DFT results

At the HSE06+D3 level, Ca2Al2S5 in P-3m1 shows a cell volume per atom of 22.5 Å³ per atom.
According to PET-OMat-S (machine-learned potential), Cu2CoHfSe4 in I-42m has a cell volume per atom of 22.9 Å³ per atom.
At the DFT-PBEsol level, Mg2NiAl in P63/mmc (+0.75% uniaxial strain along [1-100]) shows a cell volume per atom of 16.5 Å³ per atom.
At the r2SCAN+D3(BJ) level, C14H14N4O4 in P-1 (at 1 GPa) shows a cell volume per atom of 8.6 Å³ per atom. Measurements on C14H14N4O4 (P-1) at ambient pressure find a volume of 9.93 Å³/atom (298 K, diffraction).
At the rev-vdW-DF2 level, W3VS2Se4Te2 in P3m1 shows a cell volume per atom of 20.8 Å³ per atom.
At the DFT-r2SCAN level, Mg₂Zn₄Se₅Te in Cm ((100) in-plane biaxial strain of +1%) shows a cell volume per atom of 25.2 Å³ per atom.
According to r2SCAN+D3(BJ), HfNbPtS6 in P3m1 (+2% uniaxial strain along [11-20]) has a cell volume per atom of 20.3 Å³ per atom.
At the r2SCAN+D3(BJ) level, In₂SSe₂ in P3̄m1 shows a cell volume per atom of 24.8 Å³ per atom.
According to DFT-HSE06, La₂AgAuO₄ in P1̄ (uniaxial [010] strain of -1%) has a cell volume per atom of 18.2 Å³ per atom.
According to DFT-PBEsol, Pb₂HfTiO₆ in P4/mmm (P4/mmm ordered phase, 67% dissimilar pairs) has a cell volume per atom of 13.0 Å³ per atom.
At the r2SCAN+D3(BJ) level, oxygen in Pnnm shows a cell volume per atom of 12.0 Å³ per atom.
At the HSE06+D3(BJ) level, carbon ditelluride in Cmce shows a cell volume per atom of 30.4 Å³ per atom.
According to rev-vdW-DF2, Sb₃Te₄ in R3̄m (under 4.5 GPa) has a cell volume per atom of 29.7 Å³ per atom.
At the PET-OMat-S (machine-learned potential) level, Mg4Pt3In in P4/mmm shows a cell volume per atom of 17.3 Å³ per atom.
At the DFT-r2SCAN level, Ge2CdBi2 in I4/mmm shows a cell volume per atom of 25.5 Å³ per atom.
According to DFT-r2SCAN, Ga3AlSb4 in Cm has a cell volume per atom of 29.1 Å³ per atom.